Computed values

CsBeVS$_{3}$ in #63 was studied in DFT (r2SCAN), where its volume equals 22.1 Å3/atom.
Within hybrid DFT (HSE06), RbCr3O8 in P-3 is found to have a calculated energy band gap of 2.94 eV.
MnRh$_{3}$Sb$_{4}$ in #4 was studied in r2SCAN+rVV10, where its total magnetic moment per atom equals 0.00 μB/atom.
Measurements on Ba3Ti3O6(BO3)2 (P-62m) find a volume of 13.03 Å³/atom (diffraction). Ba$_{3}$Ti$_{3}$O$_{6}$(BO$_{3}$)$_{2}$ in #157 (non-spin-polarized) was studied in r2SCAN+rVV10, where its volume equals 12.7 Å3/atom.
Within DFT (r2SCAN), BaLa$_{5}$Ir$_{3}$ in #12 is found to have a formation energy of -0.64 eV per atom.
MgNiMnO$_{4}$ in #65 (transition: Néel) was studied in HSE06 fit to orders, where its Curie–Weiss temperature Θ$_{CW}$ from a spin-model fit to HSE06 energies of magnetic orders equals -46 K.
Within r2SCAN+U, MnScAlO$_{4}$ in #160 is found to have a net magnetization μ₀M with unconstrained spin directions of 0.00 T and a m$_{net}$ per magnetic atom (spins free to rotate) of 0.00 Bohr magnetons.
Within r2SCAN+rVV10, PtO$_{2}$(NO$_{2}$)(NO$_{3}$) in #84 (non-spin-polarized) is found to have a volume of 13.7 Å3/atom.
Ag$_{2}$Pb$_{2}$O$_{3}$ in #139 was studied in r2SCAN+rVV10, where its total magnetic moment per atom equals 0.00 μB/atom.
Experiment gives CoTe2 (Pnnm) a formation enthalpy of -19.5 kcal/mol (measured at 603-723 K, corrected to 298 K with estimated heat capacity change, emf cell). Within r2SCAN+D4, CoTe2 in P-3m1 is found to have a formation energy of -0.17 eV per atom.
Within r2SCAN+U, copper metaborate in #141 is found to have a largest altermagnetic band splitting of 0.19 eV, a mean altermagnetic band splitting of 0.034 eV and an altermagnetic (AM) stabilisation energy ΔE = min(E$_{non}$-AM) − min(E$_{AM}$) of 12.5 meV per magnetic atom.
Within DFT (r2SCAN), CuNiO$_{3}$ in #44 (remark: the magnetic order is undecided) is found to have a maximum atomic magnetic moment μ$_{max}$ of 0.78 Bohr magnetons, a saturation magnetic polarisation J$_{s}$ of 0.29 T, an absolute spin polarisation at the Fermi level of 9 % and a ferromagnetic stabilization energy relative to the lowest competing magnetic order of 0.8 meV per magnetic atom.
Within r2SCAN+U, MnFeF6 in C2/c is found to have a volume of 12.6 Å3/atom.
iron diboride in #194 was studied in DFT (r2SCAN), where its ρ$_{calc}$ equals 5.65 g cm⁻³, its E$_{hull}$ (compound itself excluded from the hull) equals 68 meV per atom, its E$_{coh}$ equals 5.79 eV per atom and its Fermi-level density of states equals 0.28 per eV per atom.
Sc$_{2}$WC$_{2}$ in #15 was studied in DFT (r2SCAN), where its volume equals 14.0 Å3/atom.
Within DFT (r2SCAN), the (103) surface of YPaIr in #62 is found to have a work function Φ of 3.34 eV.